Computed values

When Cs2AgIrCl6 (Fm-3m, no. 225) is calculated with PBEsol, the mean atomic volume is 25.3 Å³/atom.

When FeCo2Ga (Fm-3m, no. 225) (+1.6% biaxial strain in the (001) plane) is calculated with r2SCAN, the density of states N(E) averaged over approximately EF ± 0.2 eV is 0.426 states/eV per atom, the mean Fermi speed is 4.651 10⁵ m/s, the spin polarization near EF is -13.88 %, the max. atomic spin moment ms is 2.927 μB, the E_strained − E_unstrained is 4.622 meV atom⁻¹ and the average in-plane stress (tensile positive) is 3.936 GPa.

When Yb4Bi2O (I4/mmm, no. 139) is calculated with PBEsol (remark: doubtful), the εs is 38.3.

When Ti8AgPdZn2 (I4/mmm) (+1% uniaxial strain along [001]) is calculated with PBEsol, the mean atomic volume is 15.9 Å³/atom.

When Sr4Ga6O12S (I-43m, no. 217) (+0.75% biaxial strain in the (001) plane) is calculated with PBEsol, the mean atomic volume is 18.6 Å³/atom.

We ran PBEsol on ZnMn2TiO6 (R3) (-0.75% biaxial strain in the (0001) plane) and found that its hole conductivity effective mass (directional harmonic mean) is 1.038 m₀, its max. atomic spin moment ms is 3.730 μB, its E_strained − E_unstrained is 1.201 meV atom⁻¹ and its average in-plane stress (tensile positive) is -2.630 GPa.

When Cu3Pt3NiSn (Amm2, no. 38) is calculated with r2SCAN, the ρ_calc is 14.14 g/cm3, the mean nearest-neighbor separation is 2.624 Å, the lattice parameter a is 3.647 Å, the length of lattice vector b is 7.812 Å, the c is 7.858 Å and the mean Cu-site bond distance (CN = 12) is 2.702 Å.

When Ti3TaNb2GeSi2 (Amm2) is calculated with HSE06, the density of states N(E) averaged over approximately EF ± 0.2 eV is 0.450 states/eV per atom.

When CuSiF6 (P-1) (on the lattice of CuGeF6) is calculated with PBEsol+DMFT, the theoretical energy band gap is 6.61 eV.

When Ta2SiSeTe (P3m1) is calculated with rev-vdW-DF2, the density of states N(E) averaged over approximately EF ± 0.2 eV is 0.268 states/eV per atom.

We ran WC on FePb (P6/mmm) (spins 120° order) and found that its density of states N(E) averaged over approximately EF ± 0.2 eV is 1.225 states/eV per atom, its max. atomic spin moment ms is 2.228 μB and its energy referenced to the calculation started from parallel spins is 218.3 meV per Fe atom.

When C4Cl4S3 (P-1) (at 4.5 GPa) is calculated with GLLB-SC, the theoretical direct band gap is 2.859 eV.

When zinc-blende CuCl is calculated with PET-MAD-S 1.6 (machine-learned potential), the longitudinal acoustic velocity (polycrystalline average) is 4.151 km/s, the polycrystalline shear wave velocity is 1.518 km/s and the Debye temperature ΘD from the average sound velocity is 192.0 K. Measurements on it find a longitudinal speed of sound of 3.512 km/s (zincblende, Hill average from single-crystal stiffnesses, ultrasonic pulse), a transverse speed of sound of 1.456 km/s (zincblende, Hill average from single-crystal stiffnesses, ultrasonic pulse) and a Debye temperature of 180.4 K (from elastic constants).

We ran EAM (force field) on Ag5Ni4 (I4/mmm, no. 139) and found that its mean atomic volume is 14.6 Å³/atom.

We ran PET-MAD-S 1.6 (machine-learned potential) on CaSr3Pd (I4mm, no. 107) (remark: without LO-TO splitting) and found that its highest Γ-point phonon frequency is 163 1/cm.

We ran WC on PbSiGe2 (Amm2, no. 38) (+1.6% uniaxial strain along [100], other dimensions held) and found that its density of states N(E) averaged over approximately EF ± 0.2 eV is 0.083 states/eV per atom.

We ran r2SCAN on Ba2P2O5 (P4/mmm, no. 123) (on the lattice of Ba2V2O5) and found that its mean nearest-neighbor separation is 2.126 Å and its mean P-site bond distance (CN = 5) is 1.939 Å.

When Nd2Ni4AlSi3 (P-4m2, no. 115) is calculated with PBEsol+SOC, the magnetization M is 0.65 μB/atom.

When Pd7AgCuSn3 (Imm2, no. 44) (on the lattice of Ni7AgCuSn3) is calculated with HSE06, the density of states N(E) averaged over approximately EF ± 0.4 eV is 0.258 states/eV per atom.

When ScAuNiGa (P63mc, no. 186) is calculated with vdW-DF3-opt2, the density of states N(E) averaged over approximately EF ± 0.2 eV is 0.507 states/eV per atom.

We ran HSE06+D3(BJ) on joséite-B (Bi4Te2S) and found that its theoretical energy band gap is 0.00 eV.

When Lu3NbO7 (Cmcm, no. 63) is calculated with PBEsol, the hole conductivity effective mass (directional harmonic mean) is 3.365 m₀, the GH is 89.58 GPa, the E_VRH is 225.7 GPa, the Voigt-Reuss-Hill Poisson ratio ν_VRH is 0.260 and the longitudinal acoustic velocity (polycrystalline average) is 5.554 km/s.

We ran HSE06+D3 on CHF3 (P63, no. 173) (at 8 GPa) (remark: doubtful) and found that its hole conductivity effective mass (directional harmonic mean) is 6.268 m₀.

We ran r2SCAN on Ti3Si4C7 (R3m, no. 160) (at 4.5 GPa) and found that its mean atomic volume is 11.3 Å³/atom.